DFT results

## K3SbS4 (space group Cmc21)
r2SCAN+rVV10 results
cell volume per atom: 28 Å³ per atom
experiment: volume = 29.12 Å³/atom (diffraction)

## YZrF7 (space group P2_1, no. 4)
DFT (r2SCAN) results
cell volume per atom: 15 Å³ per atom

## Ba2MgAsP (space group C2/m, no. 12)
DFT (r2SCAN) results
cell volume per atom: 31 Å³ per atom

## Cs2AsCl5 (space group I4mm, no. 107)
r2SCAN+rVV10 results
cell volume per atom: 33 Å³ per atom

## HfRhSi (space group Pnma, no. 62)
DFT (r2SCAN) results
cell volume per atom: 16 Å³ per atom

## NaAlTe2 (space group I4/mcm)
hybrid DFT (HSE06) results
cell volume per atom: 29 Å³ per atom

## Zn2TeSe (space group I-42d, no. 122)
DFT (r2SCAN) results
cell volume per atom: 26 Å³ per atom

## chalcopyrite copper aluminum diselenide
DFT (r2SCAN) results
cell volume per atom: 22 Å³ per atom
experiment: volume = 21.54 Å³/atom (diffraction)